Cr5O14Sr5 (No. 8) by r2SCAN+U -> K0 119 GPa
Sr3Ir2O7 (P2/c) by r2SCAN meta-GGA -> K0 153 GPa; vs measured: Sr3Ir2O7 (I4/mmm): bulk modulus 157 GPa (298 K, synchrotron powder XRD in diamond anvil cell)
AlMnRu2 (No. 225) by r2SCAN meta-GGA -> K0 221 GPa
HfOZr3 (No. 12) by r2SCAN meta-GGA -> K0 130 GPa
Tb2MgS4 (Fd-3m) by r2SCAN meta-GGA -> K0 67 GPa
Ca3Ge4Nd2 (No. 14) by r2SCAN meta-GGA -> K0 54 GPa
Cu4Ga4YZn4 (No. 139) by r2SCAN meta-GGA -> K0 113 GPa
In2S3SeZn (No. 1) by r2SCAN meta-GGA -> K0 38 GPa
NiV4(PO4)6 (P-1) by r2SCAN+U -> K0 110 GPa
Ba6BiP3 (No. 11) by r2SCAN+rVV10 -> K0 29 GPa
ReSc2Si2 (No. 12) by r2SCAN meta-GGA -> K0 128 GPa
Al4MgSc5 (No. 123) by r2SCAN meta-GGA -> K0 74 GPa
HgSe3Zn2 (No. 44) by r2SCAN+rVV10 -> K0 63 GPa
alpha-BaZn2As2 (Pnma) by r2SCAN meta-GGA -> K0 59 GPa
KFeMo2O8 (P-3m1) by r2SCAN+U -> K0 41 GPa
Ge7Ru3 (No. 229) by DFT (PBEsol) -> K0 152 GPa
MgCd4TeS4 (I-4) by r2SCAN+rVV10 -> K0 57 GPa
GeV5 (No. 65) by r2SCAN meta-GGA -> K0 195 GPa
C3Li2Nb5 (No. 166) by r2SCAN+rVV10 -> K0 95 GPa
MoV7 (No. 166) by r2SCAN meta-GGA -> K0 166 GPa
Ir2MgW (No. 123) by r2SCAN meta-GGA -> K0 210 GPa
CaRhSr2 (No. 62) by r2SCAN+rVV10 -> K0 27 GPa
Mg3O24P6V4 (No. 2) by r2SCAN+U -> K0 131 GPa
Sr2PO3N (Pnma) by r2SCAN+rVV10 -> K0 92 GPa